{"formula": "Ni3CuO6", "sg": "Cmmm, orthorhombic", "xc": "DFT-r2SCAN", "E_form [eV/atom]": -0.9}
{"formula": "AuInSe2", "sg": "I-42m", "xc": "DFT-HSE06", "net magnetic moment μ [μB/atom]": 0.0}
{"formula": "V2Se", "sg": "P4/nmm, tetragonal", "xc": "r²SCAN+rVV10", "sliding energy barrier [meV/Å²]": 5.42, "interlayer sliding barrier (at the harder gap if there are two) [meV/Å²]": 5.42}
{"formula": "MgCaTe2", "sg": "R-3m, rhombohedral", "xc": "DFT-r2SCAN", "E_form [eV/atom]": -1.4}
{"formula": "ordered CaTe0.25S0.75", "sg": "Pm-3m, cubic", "xc": "DFT-r2SCAN", "E_form [eV/atom]": -2.2}
{"formula": "Fe5Co3", "sg": "Pn-3m", "xc": "DFT-r2SCAN", "modulus of elasticity in shear [GPa]": 109, "Young's modulus E [GPa]": 277}
{"formula": "In3AgAs2Te2", "sg": "P-4m2, tetragonal", "xc": "r²SCAN+rVV10", "bulk modulus K [GPa]": 52}
{"formula": "Ba3La(CN2)2F5", "sg": "Cm", "xc": "DFT-HSE06", "theoretical smallest direct gap [eV]": 5.34, "volumetric mass density [g/cm3]": 4.95, "decomposition energy ΔEd (compound minus competing phases) [meV/atom]": 11}
{"formula": "orthorhombic YF3", "sg": "Pnma, orthorhombic", "xc": "DFT-r2SCAN", "volume per atom [Å^3/atom]": 12, "experiment": "volume = 11.96 Å³/atom (diffraction)"}
{"formula": "chalcopyrite AgAlSe2", "sg": "I-42d", "xc": "DFT-r2SCAN", "net magnetic moment μ [μB/atom]": 0.0}
{"formula": "V2Ru3In", "sg": "P-3m1", "case": "(10-12) surface", "xc": "DFT-r2SCAN", "surface energy γ [J/m²]": 2.0}
{"formula": "K5SnAs3", "sg": "P21/c", "xc": "r²SCAN+rVV10", "bulk modulus K [GPa]": 20}
{"formula": "VCrMgO4(110) surface", "sg": "Imma, orthorhombic", "xc": "DFT-r2SCAN", "surface energy γ [J/m²]": 1.6}
{"formula": "VSmSb3", "sg": "Pbcm, orthorhombic", "xc": "DFT-r2SCAN", "E_form [eV/atom]": -0.7}
{"formula": "CoAs", "sg": "P63/mmc", "case": "(21-30) surface", "xc": "r²SCAN+rVV10", "vacuum work function [eV]": 5.0}
{"formula": "Cu13Li3", "sg": "Amm2, orthorhombic", "xc": "DFT-r2SCAN", "volume per atom [Å^3/atom]": 12}